{"formula": "Ag3SbS2Se2", "sg": "C2", "xc": "DFT-PBEsol", "remark": "doubtful: the gap is so narrow that the bands may be crossed or inverted", "calculated band-gap energy [eV]": 0.02}
{"formula": "YTlSSe", "sg": "P-6m2", "case": "under uniaxial strain of -3.6% in the [0001] direction", "xc": "DFT-r2SCAN", "lowest optical phonon frequency at Γ (imaginary shown as negative) [cm-1]": 37.33, "mean electronic dielectric constant ε_∞": 6.971, "direction-averaged n(0)": 2.640, "double refraction (n_e − n_o)": 0.091}
{"formula": "Ag2SnBr6", "sg": "R-3", "case": "under an applied pressure of 4 GPa", "xc": "r2SCAN+D3(BJ)", "volume per atom [Å³/atom]": 24.9}
{"formula": "MnRu2Bi", "sg": "Immm", "xc": "DFT-r2SCAN", "volume per atom [Å³/atom]": 15.9}
{"formula": "HgAl4As4Se", "sg": "R3m", "xc": "DFT-r2SCAN", "reciprocal of the direction-averaged inverse hole effective mass [m_e]": 0.322}
{"formula": "CuPd", "sg": "P3m1", "xc": "DFT-r2SCAN", "phonon-limited basal-plane resistivity at 300 K [micro-ohm cm]": 3.717, "phonon-limited electrical resistivity ρ_c at 300 K [micro-ohm cm]": 4.455, "electron-phonon interaction constant lambda": 0.147, "average distance an electron travels between collisions at 300 K [nm]": 24.46, "experiment": "CuPd (Pm-3m): resistivity = 5.48 μΩ cm (polycrystal, 295 K, resistometry)"}
{"formula": "CaZn3W4O16", "sg": "P2", "xc": "DFT-r2SCAN", "remark": "doubtful: two programs disagree under PBEsol", "reciprocal of the direction-averaged inverse hole effective mass [m_e]": 2.644}
{"formula": "NaLiSn2I6", "sg": "R3", "xc": "DFT-HSE06", "remark": "doubtful", "electron effective mass [m_e]": 0.58}
{"formula": "LaCoSi2", "sg": "Cmcm", "xc": "DFT-HSE06", "mean density of states in a window of roughly ±0.2 eV centred on E_F [states/eV per atom]": 0.291, "spin polarization near E_F [%]": -33.87, "maximum local spin moment [Bohr magnetons]": 1.773}
{"formula": "Pb2Hg4Se3S3", "sg": "P1", "case": "+3% (001) biaxial strain", "xc": "DFT-PBEsol", "volume per atom [Å³/atom]": 29.5}
{"formula": "Ga2TaAsO8", "sg": "Cmmm", "xc": "DFT-HSE06", "calculated min. direct gap [eV]": 3.012}
{"formula": "In3Ga4P4As3", "sg": "R3m", "xc": "DFT-PBEsol", "volume per atom [Å³/atom]": 23.4}
{"formula": "Sc4PtIr3", "sg": "I4/mmm", "xc": "DFT-HSE06", "mean density of states in a window of roughly ±0.2 eV centred on E_F [states/eV per atom]": 0.275}
{"formula": "Ti4AsInN2", "sg": "P-6m2", "xc": "MGGAC", "calculated band-gap energy [eV]": 0.00}
{"formula": "Ag5Al3", "sg": "Cmmm", "xc": "MS1", "remark": "doubtful: it includes the strain energy of another functional's geometry", "E_form [eV atom⁻¹]": -0.16}
{"formula": "Sn2Si3C3", "sg": "Pm", "case": "-0.5% (100) biaxial strain", "xc": "rSCAN", "mean density of states in a window of roughly ±0.2 eV centred on E_F [states/eV per atom]": 0.178}
{"formula": "K6B2As3P", "sg": "P1", "xc": "DFT-HSE06", "calculated band-gap energy [eV]": 2.14}
{"formula": "MoPt2", "sg": "I4/mmm", "case": "same cell size and shape as TaPt2", "xc": "DFT (LDA)", "remark": "doubtful: the average over energy may be far from the value at the Fermi level itself, and can even change the other way", "mean density of states in a window of roughly ±0.2 eV centred on E_F [states/eV per atom]": 0.848}
{"formula": "BaS3 (barium trisulfide)", "sg": "Aea2", "case": "under uniaxial strain of -1.2% in the [010] direction", "xc": "DFT-HSE06", "calculated min. direct gap [eV]": 2.194, "experiment": "BaS3 (P-421m): optical gap = 2.6 eV (give or take 0.1, at room temperature, from a Tauc plot of transmittance, on a polycrystalline film)"}
{"formula": "BaVAsO6", "sg": "P312", "xc": "DFT-PBEsol", "electron effective mass [m_e]": 0.97}
{"formula": "SrAgI2Br", "sg": "C2", "xc": "DFT-HSE06", "compression modulus [GPa]": 20}
{"formula": "Sc2HfPt3", "sg": "Immm", "xc": "DFT-r2SCAN", "volume per atom [Å³/atom]": 18.6}
{"formula": "Ni5Cd", "sg": "P4/mmm", "xc": "DFT-PBEsol", "remark": "without LO-TO splitting", "highest-frequency Γ mode without LO–TO splitting [cm-1]": 280}
{"formula": "KNaCdSnS4", "sg": "I-4", "xc": "DFT-PBEsol", "reciprocal of the direction-averaged inverse hole effective mass [m_e]": 0.836, "Hill-averaged shear modulus G_H [GPa]": 9.94, "Young's modulus (Voigt–Reuss–Hill average) [GPa]": 26.49, "stiffness matrix element C11 [GPa]": 64.53, "stiffness matrix element C12 [GPa]": 27.04}